Computed values

Formula	Space group	System	Theory	Remark	Result	experiment
ordered In0.625Al0.375P0.375As0.625	Pm	neutral As vacancy defect (VAs) (site 4 of 5), 32-atom cell	DFT-LDA	-	calculated largest energy gap near the Fermi level 0.205 eV; calculated energy gap between occupied and unoccupied states 0.000 eV	-
RbPb2Br5	Fmmm	Ga substitutional on Pb (GaPb), 1 in 8	r2SCAN meta-GGA	-	calculated largest energy gap near the Fermi level 1.628 eV; calculated energy gap between occupied and unoccupied states 1.038 eV	undoped RbPb2Br5 (I4/mcm): optical gap 3.47 eV (polarized optical absorption edge)
VSnO4	Cmmm	-	r2SCAN meta-GGA	-	calculated electronic band gap 0.6 eV	-
(100) PdAu2Sn6 surface	C2/m	5.0 Å film	r2SCAN meta-GGA	-	mean nearest-neighbor separation 2.752 Å; vertical distance between the film's topmost and bottommost nuclei 4.575 Å; minimum atomic pair distance r_min 2.690 Å	-
BaAgAuSnSe4	C2	neutral native Ag interstitial (Ag_{i}), 32-atom cell, from the pure elements	OFR2	doubtful: it includes the strain energy of another functional's geometry	energy of formation 1.2 eV	-
Ba2Pd6SiP	R-3m	-	r2SCAN meta-GGA	-	density of states N(E) averaged over approximately EF ± 0.4 eV 0.347 states/eV per atom	-
ThCuPO	P4/nmm	-	MACE-MPA-0 (machine-learned potential)	-	V/N 16 Å^3/atom	-
LaY4Al2	R-3m	-	PET-OMat-S (machine-learned potential)	-	formation energy from the elements -0.2 eV/atom	-
ZnAl2Se4	I-42m	Sn substitutional on Al (SnAl), 1 in 10	GAM	-	total magnetic moment per cell 0.999 Bohr magnetons; maximum local spin moment 0.164 Bohr magnetons	-
(110) chalcopyrite AgInSe2 surface	-	10.7 Å film	WC	-	VBM depth below vacuum 5.7 eV	-
(110) Ti4MnCo5 surface	P4/mmm	4.2 Å film	DFT (PBEsol)	-	density of states N(E) averaged over approximately EF ± 0.2 eV 0.973 states/eV per atom; spin polarization ratio near the Fermi energy -1.45 %; maximum local spin moment 3.317 Bohr magnetons	-
(11-20) MgLa2VO6 surface	R-3	5.5 Å film	r2SCAN meta-GGA	-	surface energy σ 1.1 J m-2	-
(010) PdTeSe surface	P2_1/m	7.8 Å film	HSE12s	-	density of states N(E) averaged over approximately EF ± 0.2 eV 0.449 states/eV per atom	-
Hf3MnN	Cmcm	(110) surface, 12.4 Å film	r2SCAN meta-GGA	doubtful	surface energy σ 1.7 J m-2	-
ordered RuGe0.25Si0.75	P4/mmm	Ga substitutional on Ge (GaGe), 1 in 4	HSE06 hybrid DFT	-	density of states N(E) averaged over approximately EF ± 0.4 eV 0.124 states/eV per atom	-
Zn2Cr3GaSe8	R-3m	neutral Ga-on-Cr antisite (GaCr), 28-atom cell	vdW-DF2	not the ground state	total magnetic moment per cell 15 Bohr magnetons; maximum local spin moment 2.873 Bohr magnetons	-
YbPt2B	P6_222	-	r²SCAN+SOC	-	density of states N(E) averaged over approximately EF ± 0.4 eV 2.724 states/eV per atom	-
In6GaPAs6	Imm2	neutral As vacancy defect (VAs) (site 6 of 6), 28-atom cell	HSE06 hybrid DFT	-	calculated largest energy gap near the Fermi level 0.409 eV; calculated energy gap between occupied and unoccupied states 0.000 eV	-
(100) In5Sn2Bi4 surface	P2/m	8.3 Å film	DFT-LDA	-	density of states N(E) averaged over approximately EF ± 0.2 eV 0.495 states/eV per atom	-
Sb2AsS2	C2/m	Si substitutional on As (SiAs), 1 in 6	MACE-MPA-0+D3(BJ) (machine-learned potential)	-	energy of substitution 0.5 eV	-
BaTiP2S8	P-3	-	r2SCAN meta-GGA	-	a 5.966 Å; cell parameter along the c axis 8.645 Å	-
LiNbO3-type ZnGeO3	R3c	As substitutional on Ge (AsGe), 1 in 8	DFT (PBEsol)	doubtful	total magnetic moment per cell 0.481 Bohr magnetons; maximum local spin moment 0.091 Bohr magnetons	-
honeycomb layered Na3SbCo2O6	-	-	DFT (PBEsol)	-	formation energy from the elements -1.3 eV/atom	-
La4PtNi3	Pmm2	-	r2SCAN meta-GGA	-	bulk modulus B 64 GPa	-